Computed values

Sc6Al2CO in #225 was studied in DFT (PBEsol), where its average volume per atom equals 17.0 A^3/atom.

LiRh2In in #225 was studied in CHGNet 0.3.0 (machine-learned potential), where its average volume per atom equals 15.2 A^3/atom.

Within DFT (PBEsol), CdZnGe2Sb4 in #82 is found to have an average volume per atom of 29.5 A^3/atom.

Mg2Cu3Ge in R-3m was studied in r²SCAN+SOC, where its average volume per atom equals 14.5 A^3/atom.

ZrZnIn2 in #123 was studied in optB88-vdW, where its average volume per atom equals 20.4 A^3/atom.

Within hybrid DFT (HSE06), K2CdZrO4 in #82 (remark: doubtful: it relaxed to a cell whose proportions differ from the given one's by over 8%) is found to have an average volume per atom of 19.2 A^3/atom.

Within HSE06+D3, TeS2 in R-3m (-2% biaxial strain in the (0001) plane) is found to have an average volume per atom of 24.5 A^3/atom.

silicon tetrabromide in #121 (P = 4 GPa) was studied in HSE06+D3, where its average volume per atom equals 27.1 A^3/atom. In experiments on SiBr4 (P21/c) at ambient pressure, the volume is 33.91 Å³/atom (147 K, diffraction).

Within hybrid DFT (HSE06), FrKCl2 in #166 is found to have an average volume per atom of 38.7 A^3/atom.

SrPtAl3 in #107 was studied in TPSS, where its average volume per atom equals 20.7 A^3/atom.

Within PET-OMAD-S (machine-learned potential), In3AlN2P2 in Amm2 is found to have an average volume per atom of 18.6 A^3/atom.

Within r²SCAN+D3(BJ)-ATM+SOC, V4N3 in #139 is found to have an average volume per atom of 9.3 A^3/atom.

Within DFT (r2SCAN), SrCaLa2Au in #123 is found to have an average volume per atom of 41.6 A^3/atom.

Sc2ZrN in #71 was studied in DFT (PBEsol), where its average volume per atom equals 17.7 A^3/atom.

Within WC, Mo3B4 in Immm is found to have an average volume per atom of 9.5 A^3/atom.

InGa4P3Sb2 in #160 was studied in PET-OMAD-S+D3(BJ) (machine-learned potential), where its average volume per atom equals 23.6 A^3/atom.

Sc3AuIn2Al3 in #189 was studied in DFT (r2SCAN), where its average volume per atom equals 19.8 A^3/atom.

Within r²SCAN+rVV10, PdAuCuSn2 in #156 is found to have an average volume per atom of 18.9 A^3/atom.

Within HSEsol, LuZr4 in #87 is found to have an average volume per atom of 23.6 A^3/atom.

Na2ZnSiSe2S2 in #5 was studied in hybrid DFT (HSE06) (remark: doubtful: it relaxed to a cell whose proportions differ from the given one's by over 8%), where its average volume per atom equals 24.1 A^3/atom.

CdHgSTe in #160 (-3.6% (10-10) biaxial strain) was studied in MACE-MPA-0 (machine-learned potential), where its average volume per atom equals 30.5 A^3/atom.

Within DFT (LDA), PdRh3 in #123 is found to have an average volume per atom of 13.5 A^3/atom.

Within AM05, WCo2Ga in #123 is found to have an average volume per atom of 12.0 A^3/atom.

Pt5ZnSe in #123 was studied in DFT (PBEsol), where its average volume per atom equals 15.8 A^3/atom.

Within AM05, CaZnAl2 in R-3m is found to have an average volume per atom of 21.5 A^3/atom.

Within DFT (LDA), CoNiP in #129 is found to have an average volume per atom of 10.5 A^3/atom.

Within MACE-MPA-0 (machine-learned potential), Cu2Pt3 in #164 is found to have an average volume per atom of 15.4 A^3/atom.

Within DFT (r2SCAN), NaCa2InBr6 in #146 is found to have an average volume per atom of 33.4 A^3/atom.

CrGeN2 in #194 was studied in DFT (r2SCAN), where its average volume per atom equals 10.1 A^3/atom.

Within SevenNet-0 (machine-learned potential), MgLu2GeO6 in R3 is found to have an average volume per atom of 11.5 A^3/atom.

Within DFT (r2SCAN), La2In3Sn in Cm is found to have an average volume per atom of 28.5 A^3/atom.

HfSe2IBr in #5 was studied in BEEF-vdW, where its average volume per atom equals 33.0 A^3/atom.